{"formula": "beta-BeO", "case": "under uniaxial strain of -2% in the [110] direction", "xc": "DFT-HSE06", "lattice constant a [Å]": 4.559, "lattice constant c [Å]": 2.689, "density [g/cm³]": 2.973, "mean distance to the nearest neighbour [Å]": 1.609, "shortest distance from Be to its first shell of neighbours [Å]": 1.603, "longest distance from Be to its first shell of neighbours [Å]": 1.657, "experiment": "unstrained BeO (rutile, P42/mnm): density 2.69 g/cm³ (high-temperature form, above about 2050 C); unstrained BeO (β, P42/mnm): a = 4.75, c = 2.74 Å (high-temperature phase, prepared at 2100 C, X-ray diffraction)"}
{"formula": "Y2RhAgAl4", "sg": "Amm2", "xc": "DFT-r2SCAN", "lattice constant a [Å]": 6.948, "lattice constant b [Å]": 4.285, "lattice constant c [Å]": 10.33, "density [g/cm³]": 5.362, "mean distance to the nearest neighbour [Å]": 2.665}
{"formula": "tetragonal Pb2Fe2OS2F2", "sg": "I4/mmm", "xc": "DFT-r2SCAN", "lattice constant a [Å]": 3.993, "lattice constant c [Å]": 18.60, "density [g/cm³]": 7.213, "mean distance to the nearest neighbour [Å]": 2.365, "shortest distance from Fe to its first shell of neighbours [Å]": 1.996, "longest distance from Fe to its first shell of neighbours [Å]": 1.996}
{"formula": "monoclinic Cd3In3P3Se2S", "sg": "Cm", "xc": "DFT-HSE06", "lattice constant a [Å]": 7.292, "lattice constant b [Å]": 12.63, "lattice constant c [Å]": 7.360, "density [g/cm³]": 5.007, "mean distance to the nearest neighbour [Å]": 2.564, "β of the conventional cell [°]": 109.3}
{"formula": "rhombohedral Al5N2P2As", "sg": "R3m", "case": "under uniaxial strain of -1% in the [1-100] direction", "xc": "DFT-r2SCAN", "lattice constant a [Å]": 3.563, "lattice constant c [Å]": 44.70, "density [g/cm³]": 3.018, "mean distance to the nearest neighbour [Å]": 2.110, "shortest distance from P to its first shell of neighbours [Å]": 2.269, "longest distance from P to its first shell of neighbours [Å]": 2.343}
{"formula": "rhombohedral ZrAl3", "sg": "R-3m", "xc": "DFT-r2SCAN", "lattice constant a [Å]": 5.785, "lattice constant c [Å]": 7.046, "density [g/cm³]": 4.200, "mean distance to the nearest neighbour [Å]": 2.882, "mean distance from Zr to its 12 nearest neighbours [Å]": 2.887, "experiment": "ZrAl3 (I4/mmm): density 4.098 g/cm³ (X-ray density)"}
{"formula": "orthorhombic SiS2", "sg": "Ibam", "case": "under uniaxial strain of -1.5% in the [100] direction", "xc": "HSE06+D3", "lattice constant a [Å]": 5.481, "lattice constant b [Å]": 10.25, "lattice constant c [Å]": 5.533, "density [g/cm³]": 1.970, "mean distance to the nearest neighbour [Å]": 2.125, "shortest distance from Si to its first shell of neighbours [Å]": 2.125, "experiment": "SiS2 (Ibam): a = 5.564 Å (structure determination, on the paper's own axes); unstrained SiS2 (orthorhombic, Ibam): density 2.02 g/cm³"}
{"formula": "monoclinic Ti2CdCl4", "sg": "C2/m", "case": "at 2 GPa", "xc": "r²SCAN+rVV10", "lattice constant a [Å]": 16.98, "lattice constant b [Å]": 3.147, "lattice constant c [Å]": 5.775, "density [g/cm³]": 3.766, "mean distance to the nearest neighbour [Å]": 2.546, "mean distance from the Cd site to its 10 nearest neighbours [Å]": 3.487}
{"formula": "TaMoNiAl", "sg": "F-43m", "xc": "DFT-r2SCAN", "lattice constant a [Å]": 6.166, "density [g/cm³]": 10.27, "mean distance to the nearest neighbour [Å]": 2.670}
{"formula": "hexagonal diamond Sn", "sg": "P63/mmc", "case": "biaxially strained by -1% in the (0001) plane", "xc": "DFT-r2SCAN", "lattice constant a [Å]": 4.584, "lattice constant c [Å]": 7.659, "density [g/cm³]": 5.658, "mean distance to the nearest neighbour [Å]": 2.822, "shortest distance from Sn to its first shell of neighbours [Å]": 2.822, "longest distance from Sn to its first shell of neighbours [Å]": 2.849, "experiment": "unstrained Sn (A5, I41/amd): density 7.3 g/cm³ (298 K)"}
{"formula": "tetragonal ScZrTaO6", "sg": "P42nm", "xc": "DFT-HSE06", "lattice constant a [Å]": 4.792, "lattice constant c [Å]": 9.501, "density [g/cm³]": 6.290, "mean distance to the nearest neighbour [Å]": 2.011, "shortest distance from Zr to its first shell of neighbours [Å]": 2.085, "longest distance from Zr to its first shell of neighbours [Å]": 2.107}
{"formula": "rhombohedral SrTiO3", "sg": "R-3c", "xc": "DFT-r2SCAN", "lattice constant a [Å]": 5.526, "lattice constant c [Å]": 13.52, "density [g/cm³]": 5.113, "mean distance to the nearest neighbour [Å]": 2.097, "mean distance from Sr to its 12 nearest neighbours [Å]": 2.763, "experiment": "SrTiO3 (Pm-3m): density 5.122 g/cm³ (293 K)"}
{"formula": "orthorhombic Ti3Ru4Al", "sg": "Pmmm", "xc": "DFT-r2SCAN", "lattice constant a [Å]": 3.059, "lattice constant b [Å]": 4.289, "lattice constant c [Å]": 8.610, "density [g/cm³]": 8.452, "mean distance to the nearest neighbour [Å]": 2.616}
{"formula": "trigonal CsSrBiBr6", "sg": "P312", "case": "biaxially strained by +0.8% in the (11-20) plane", "xc": "DFT-r2SCAN", "lattice constant a [Å]": 7.751, "lattice constant c [Å]": 7.947, "density [g/cm³]": 3.682, "mean distance to the nearest neighbour [Å]": 2.986, "shortest distance from Sr to its first shell of neighbours [Å]": 3.051, "longest distance from Sr to its first shell of neighbours [Å]": 3.055}
{"formula": "trigonal Si3C", "sg": "P3m1", "xc": "DFT-r2SCAN", "lattice constant a [Å]": 3.403, "lattice constant c [Å]": 5.871, "density [g/cm³]": 2.716, "mean distance to the nearest neighbour [Å]": 2.027, "shortest distance from Si to its first shell of neighbours [Å]": 1.918, "longest distance from Si to its first shell of neighbours [Å]": 2.349}
{"formula": "Pd4CuGaP", "sg": "P4/mmm", "xc": "DFT-r2SCAN", "lattice constant a [Å]": 3.923, "lattice constant c [Å]": 6.535, "density [g/cm³]": 9.739, "mean distance to the nearest neighbour [Å]": 2.505}
{"formula": "tetragonal CoNiTe2O2", "sg": "P4mm", "case": "biaxially strained by +1.2% in the (001) plane", "xc": "DFT-PBEsol", "lattice constant a [Å]": 3.739, "lattice constant c [Å]": 7.494, "density [g/cm³]": 6.416, "mean distance to the nearest neighbour [Å]": 2.102, "shortest distance from Ni to its first shell of neighbours [Å]": 1.924, "longest distance from Ni to its first shell of neighbours [Å]": 1.924}
{"formula": "orthorhombic Ti2Cr", "sg": "Cmcm", "case": "under uniaxial strain of -2.4% in the [010] direction", "xc": "DFT-r2SCAN", "lattice constant a [Å]": 3.092, "lattice constant b [Å]": 12.52, "lattice constant c [Å]": 4.631, "density [g/cm³]": 5.476, "mean distance to the nearest neighbour [Å]": 2.431, "shortest distance from Ti to its first shell of neighbours [Å]": 2.424}
{"formula": "Sc2N", "sg": "P63mc", "xc": "DFT-r2SCAN", "lattice constant a [Å]": 3.225, "lattice constant c [Å]": 10.70, "density [g/cm³]": 3.581, "mean distance to the nearest neighbour [Å]": 2.218, "shortest distance from N to its first shell of neighbours [Å]": 2.204, "longest distance from N to its first shell of neighbours [Å]": 2.248}
{"formula": "tetragonal LiO", "sg": "P42/mnm", "case": "at 20 GPa", "xc": "DFT-HSE06", "lattice constant a [Å]": 4.015, "lattice constant c [Å]": 3.571, "density [g/cm³]": 2.646, "mean distance to the nearest neighbour [Å]": 1.653, "shortest distance from O to its first shell of neighbours [Å]": 1.484, "longest distance from O to its first shell of neighbours [Å]": 1.484, "experiment": "LiO (hexagonal, P63/mmc) at ambient pressure: density 2.36 g/cm³"}
{"formula": "rhombohedral Ga5P2AsSb2", "sg": "R3m", "xc": "DFT-r2SCAN", "lattice constant a [Å]": 4.081, "lattice constant c [Å]": 50.05, "density [g/cm³]": 5.030, "mean distance to the nearest neighbour [Å]": 2.455}
{"formula": "AcHgO6I", "sg": "P312", "case": "+1.5% biaxial strain in the (0001) plane", "xc": "DFT-r2SCAN", "lattice constant a [Å]": 5.729, "lattice constant c [Å]": 5.029, "density [g/cm³]": 7.558, "mean distance to the nearest neighbour [Å]": 2.020, "shortest distance from Hg to its first shell of neighbours [Å]": 2.370, "longest distance from Hg to its first shell of neighbours [Å]": 2.370}
{"formula": "tetragonal CaCuSb", "sg": "P4/nmm", "xc": "DFT-r2SCAN", "lattice constant a [Å]": 4.457, "lattice constant c [Å]": 6.915, "density [g/cm³]": 5.450, "mean distance to the nearest neighbour [Å]": 2.834, "mean distance from Sb to its 4 nearest neighbours [Å]": 2.718}
{"formula": "Ba4RhAsBrCl", "sg": "P2/m", "case": "-1% uniaxial strain along [010]", "xc": "DFT-r2SCAN", "lattice constant a [Å]": 8.028, "lattice constant b [Å]": 4.591, "lattice constant c [Å]": 8.219, "density [g/cm³]": 4.880, "mean distance to the nearest neighbour [Å]": 3.187, "shortest distance from Rh to its first shell of neighbours [Å]": 3.061}
{"formula": "trigonal AlAsSiSe", "sg": "P3m1", "xc": "HSE06+D3", "lattice constant a [Å]": 3.705, "lattice constant c [Å]": 8.153, "density [g/cm³]": 3.579, "mean distance to the nearest neighbour [Å]": 2.406, "mean distance from Se to its 3 nearest neighbours [Å]": 2.420}
{"formula": "hexagonal SrAgSi", "sg": "P63/mmc", "xc": "DFT-r2SCAN", "lattice constant a [Å]": 4.334, "lattice constant c [Å]": 9.317, "density [g/cm³]": 4.898, "mean distance to the nearest neighbour [Å]": 2.808}
{"formula": "In3P2As", "sg": "P-3m1", "case": "+0.5% uniaxial strain along [0001]", "xc": "DFT-r2SCAN", "lattice constant a [Å]": 3.914, "lattice constant c [Å]": 9.730, "density [g/cm³]": 6.192, "mean distance to the nearest neighbour [Å]": 2.759, "shortest distance from P to its first shell of neighbours [Å]": 2.735, "longest distance from P to its first shell of neighbours [Å]": 2.767}
{"formula": "CoRu3", "sg": "C2/m", "xc": "DFT-r2SCAN", "lattice constant a [Å]": 8.671, "lattice constant b [Å]": 2.633, "lattice constant c [Å]": 4.540, "density [g/cm³]": 11.78, "mean distance to the nearest neighbour [Å]": 2.590, "β of the conventional cell [°]": 99.85}
{"formula": "Al5AsSb4", "sg": "R3m", "xc": "DFT-HSE06", "lattice constant a [Å]": 4.295, "lattice constant c [Å]": 52.64, "density [g/cm³]": 4.128, "mean distance to the nearest neighbour [Å]": 2.605, "shortest distance from As to its first shell of neighbours [Å]": 2.471, "longest distance from As to its first shell of neighbours [Å]": 2.580}
{"formula": "monoclinic CdSbO2F", "sg": "P21/m", "xc": "rVV10", "lattice constant a [Å]": 5.346, "lattice constant b [Å]": 4.033, "lattice constant c [Å]": 7.493, "density [g/cm³]": 5.909, "mean distance to the nearest neighbour [Å]": 2.091, "β of the conventional cell [°]": 97.20}
{"formula": "tetragonal ordered Ba0.5Sr0.5O", "sg": "P4/mmm", "xc": "DFT-r2SCAN", "lattice constant a [Å]": 3.800, "lattice constant c [Å]": 5.369, "density [g/cm³]": 5.504, "mean distance to the nearest neighbour [Å]": 2.684, "mean distance from Ba to its 6 nearest neighbours [Å]": 2.686}
{"formula": "trigonal WVS3Se", "sg": "P3m1", "xc": "r²SCAN+D3(BJ)", "lattice constant a [Å]": 3.205, "lattice constant c [Å]": 12.33, "density [g/cm³]": 6.209, "mean distance to the nearest neighbour [Å]": 2.401}